First-principles data

Ni2CuIn3 (space group P-3m1, trigonal) was studied in r2SCAN meta-GGA, where its volume equals 15.5 Å³ per atom. Within r2SCAN meta-GGA, YGeS (space group P4/nmm, tetragonal) is found to have a volume of 20.9 Å³ per atom. ordered Ge0.25Si0.75 (space group P2/m, monoclinic) was studied in HSE06 hybrid DFT, where its volume equals 20.7 Å³ per atom. Ag2CdGeTe4 (space group I-42m, tetragonal) was studied in r2SCAN+D3(BJ)-ATM+SOC, where its volume equals 31.8 Å³ per atom. Within OFR2, chromium diboride (CrB2) (space group P63/mmc, hexagonal) is found to have a volume of 7.8 Å³ per atom. In the lab, CrB2 (P6/mmm) shows a volume of 7.82 Å³/atom (diffraction). Ag3CuCl4 (space group I-42m, tetragonal) was studied in GFN1-xTB (tight binding), where its volume equals 25.6 Å³ per atom. Within PET-OMAD-S (machine-learned potential), zinc-blende Si0.5Ge0.5 (space group F-43m, cubic) (at 3 GPa) is found to have a volume of 20.5 Å³ per atom. Within r2SCAN+D3(BJ), LiAgCu (space group P3m1, trigonal) is found to have a volume of 14.0 Å³ per atom. ordered Ga0.25Al0.75N (space group P-43m, cubic) (at 5 GPa) was studied in PET-OMat-S (machine-learned potential), where its volume equals 10.6 Å³ per atom. Within SG4, Zn2ScGa3O8 (space group R-3m, rhombohedral) is found to have a volume of 10.8 Å³ per atom. Within GFN1-xTB (tight binding), In2GaAlP4 (space group Cm) (-2.4% biaxial strain in the (100) plane) is found to have a volume of 23.1 Å³ per atom. BP (space group Fm-3m) was studied in PET-OMat-S (machine-learned potential), where its volume equals 9.7 Å³ per atom. In experiments on BP (F-43m), the volume is 11.77 Å³/atom (diffraction). Ti8LiPtCu2 (space group C2/m, monoclinic) was studied in r2SCAN+SOC, where its volume equals 15.5 Å³ per atom. Within rVV10, ordered Hf0.6Zr0.4S1.2Se0.8 (space group P3m1, trigonal) (at 2 GPa) is found to have a volume of 22.9 Å³ per atom. Within optB88-vdW, Hf4W (space group I4/m, tetragonal) is found to have a volume of 21.0 Å³ per atom. Within rSCAN, rhombohedral KIO3 (space group R3m) is found to have a volume of 17.5 Å³ per atom. In experiments on KIO3 (P1), the volume is 17.76 Å³/atom (diffraction).